First-principles data

tetragonal Hf4CP4 (I4/mmm), -3.6% (001) biaxial strain | DFT-PBEsol | volume: 22.6 Å³/atom
hexagonal Nb2SeS (P-6m2), keeping the V2SeS lattice | PBEsol+SOC | density of states within about 0.2 eV of the Fermi level: 0.557 states/eV per atom | mean Fermi velocity: 5.456 10⁵ m/s
PbSe, sheet | DFT-HSE06 | calculated band gap: 1.70 eV
A15 Ti3Sb | SevenNet-l3i5 (machine-learned potential) | energy of formation: -0.46 eV/atom
monoclinic FeNiP2Br2 (Pm) | DFT-PBEsol | volume: 16.7 Å³/atom
PbBi (P4/mmm), on the lattice of NaBi | PW91 | bulk modulus: 70 GPa
trigonal SrCd2Sb2 (P-3m1) | DFT-PBEsol (remark: doubtful) | density of states within about 0.2 eV of the Fermi level: 0.034 states/eV per atom
cubic Pb2CoWS6 (Fm-3m), at 8 GPa | AM05 | net moment: 0.09 μB/atom
ZrPtS2Se2, atomically thin sheet, uniaxially strained by +4.5% along a shortest lattice vector, transverse dimensions unchanged | DFT-PBEsol (remark: doubtful) | ionization energy: 5.92 eV
rhombohedral LaMn3F15 (R3m) | PBE+U | lattice constant a: 12.77 Å | lattice constant c: 5.747 Å
hexagonal SiO2 (P6222) | PBE+D3(BJ) | mean electron mass: 0.52 m_e; vs lab value: SiO2 (amorphous): electron mass 0.5 m_e (film, tunnelling effective mass, thermally grown thin oxide, Fowler-Nordheim tunnelling)
rhombohedral BiIn3O6 (R3), +2% (11-20) biaxial strain | DFT-PBEsol | calculated smallest direct gap: 2.322 eV
Pt4NiAl3 (P3m1) | MACE-MPA-0 (machine-learned potential) | bulk modulus: 173 GPa
trigonal SnCSi2Te8 (P3m1) | SevenNet-l3i5 (machine-learned potential) | energy of formation: 0.44 eV/atom
β-Si3N4 (P63/m), initial space group P63/m | vdW-DF-cx | calculated band gap: 4.09 eV; vs lab value: Si3N4 (amorphous): band gap 5.0 eV (approximate value)
trigonal W2Mo2SeTe7 (P3m1), -2% (0001) biaxial strain | rev-vdW-DF2 | lattice constant a: 3.434 Å | lattice constant c: 28.22 Å | density: 8.827 g/cm³ | mean distance to the nearest neighbour: 2.693 Å | shortest distance from Mo to its first shell of neighbours: 2.714 Å | longest distance from Mo to its first shell of neighbours: 2.716 Å
ScTiN2 (Pmmn) | PET-MAD-S 1.6 (machine-learned potential) | shear modulus (Hill average): 169.3 GPa | Young's modulus (Hill average): 410.4 GPa | Poisson's ratio (Hill average): 0.212 | longitudinal speed of sound in a polycrystal: 9.784 km/s | transverse speed of sound in a polycrystal: 5.913 km/s | elastic Debye temperature: 892.7 K
Si5C3Ge2 (R3m) | DFT-PBEsol | volume: 13.5 Å³/atom
cubic GeS (Fm-3m) | DFT-PBEsol | density: 4.575 g/cm³ | mean distance to the nearest neighbour: 2.668 Å | lattice constant a: 5.337 Å | mean distance from the S site to its 6 nearest neighbours: 2.668 Å; vs lab value: GeS (amorphous): density 3.31 g/cm³ (freshly precipitated powder)
orthorhombic CuBiSCl2 (Cmcm), [010] axis strained uniaxially by -1% | DFT-PBEsol | calculated smallest direct gap: 0.548 eV; vs lab value: unstrained CuBiSCl2 (Cmcm): band gap 1.44 eV (polycrystal, optical transmission)
SrBiCuSe3 (Cmcm), on the lattice of SrBiCuS3 | DFT-PBE | mean distance to the nearest neighbour: 2.639 Å | mean distance from the Se site to its first shell of neighbours: 2.500 Å
trigonal MnZnTe2 (P-3m1) | MACE-MPA-0 (machine-learned potential) | lowest optical phonon at the zone centre (negative if imaginary): 49.39 cm⁻¹
tetragonal Sr2ZrTiO6 (P4/mmm) | DFT-PBEsol (remark: doubtful) | mean electron mass: 0.65 m_e
hexagonal Sc2GaAlO6 (P-6m2) | DFT-PBEsol | elastic Debye temperature: 691.1 K